Computed values

orthorhombic TiNb (space group Cmmm), (100) slab, 4.9 Å thick film by revPBE+SOC -> density of states within about 0.2 eV of the Fermi level 1.533 states/eV per atom
orthorhombic TaW2 (space group Fmmm), (010) slab, 9.2 Å thick film by DFT-PBE -> surface energy 2.97 J/m2
TiSSe, neutral V_Se defect in a sheet, 36-site supercell by revPBE (remark: doubtful) -> work function 5.25 eV
rock salt gadolinium mononitride by DFT-PBEsol -> volume 14.9 Å³/atom [experiment: volume = 15.62 Å³/atom (diffraction)]
monoclinic Al5GaPAs2Sb3 (space group Pm) by DFT-HSE06 (remark: doubtful: it includes the strain energy of another functional's geometry) -> energy of mixing from Ga6PAs2Sb3 and Al6PAs2Sb3 in the Pm structure 8.776 meV/atom
NbWSSe3 (space group P3m1), As substituting for Se (site 3 of 6), 16.7% As by r2SCAN+rVV10 -> lattice constant a 3.358 Å, lattice constant c 25.49 Å, mean distance from the doped site to its 3 nearest neighbours 2.526 Å, change in volume per atom -0.245 %
hexagonal germania, neutral V_Ge defect, 27-site supercell by PW91 -> net spin moment of the cell 4 μB, largest spin moment on one atom 0.826 μB
ZnSnO3 (zinc metastannate), (001) surface slab, around 12 Å in thickness by DFT-r2SCAN -> electron affinity 5.94 eV